According to PBEsol, orthorhombic ordered ScTa₀.₅Nb₀.₅O₄ (No. 21) has a total (electronic + ionic) dielectric constant of 59.1. When HfN (Fm-3m) is measured, the volume is 11.53 Å³/atom (diffraction). According to SevenNet-l3i5 (machine-learned potential), δ-hafnium nitride has a V/N of 11.7 Å³ per atom. According to PBE+D3(BJ), a sheet of InGaS2 (P-3m1) (2 layers) (remark: doubtful) has a valence band maximum below the vacuum level of 6.34 eV. In experiments on GaSe (P-6m2), the work function is 5.2 eV (ultraviolet photoemission in ultrahigh vacuum). At the PBE level, the (11-20) facet of hexagonal gallium selenide (No. 194) (film 5.7 angstroms in thickness) shows a WF of 5.03 eV. In the lab, BN (cubic, F-43m) shows an electron affinity of -0.3 eV. According to HSE06, the (10-10) surface of w-BN (P63mc) (13.2 Å film) has an E_vac − E_CBM of 2.04 eV. At the MACE-MPA-0+D3(BJ) (machine-learned potential) level, a 2D form of monoclinic HfPtS₄ (No. 10) (layer count 2) (remark: doubtful: the cells may differ in a second way, such as a distortion that only some of them made, so their differences needn't come from the stated change) shows a cleavage energy of 0.55 J/m2. At the PBE level, N_O in cubic Ba₂TiPbO₆ (No. 225) (N doping level: 16.7%) shows a total spin magnetic moment of the cell of 1 μB and a largest atomic spin magnetic moment of 0.629 μB. According to vdW-DF-C09, trigonal PtSeTe (No. 156) (remark: doubtful) has an electronic density of states near the Fermi level (within about 0.4 eV) of 0.330 states/eV per atom. At the BLYP level, Ta_Hf in tetragonal ordered Zr₀.₅Hf₀.₅O₂ (No. 115) (1-in-4 replacement) (remark: doubtful: the moment doesn't fit the electron count, so bands are partly filled on this k-mesh) shows a total spin magnetic moment of the cell of 0.787 μB and a largest atomic spin magnetic moment of 0.283 μB. At the PBE+D3(BJ) level, a 2D form of rhombohedral MnZnPCl (No. 160) (1-layer) (remark: not the ground state) shows an E_form of -0.26 eV/atom. At the PBEsol level, cubic TiNiSi (No. 216) shows a lattice parameter a of 5.515 Å, a density of 5.331 g/cm3, a ⟨dNN⟩ of 2.388 Å and a closest atom–atom distance of 2.388 Å. According to PBE, the (11-20) facet of hexagonal TiRh (No. 187) (film 7.1 angstroms in thickness) has an electronic density of states near the Fermi level (within about 0.2 eV) of 1.497 states/eV per atom. According to MACE-MPA-0 (machine-learned potential), O_N (site 1 of 2) in monoclinic YSc₂N₃ (No. 12) (1-in-15 replacement) has an energy of substitution of -3.51 eV. At the HSE06@PBE level, ZnSiO3 (C2/m) shows a calculated smallest valence-to-conduction band gap at the same k-point of 4.822 eV. In the lab, bulk TiO2 (rutile, P42/mnm) shows a band gap of 2.9 eV (indirect). According to WC, the (100) surface of rutile TiO2 (P42/mnm) (9.3 Å film) has a calculated bandgap of 2.36 eV. According to SevenNet-l3i5+D3(BJ) (machine-learned potential), F_O (next to 2 Sb) in monoclinic TaSbO₅ (No. 6) (1-in-20 replacement) (remark: doubtful) has an energy of substitution of -1.09 eV.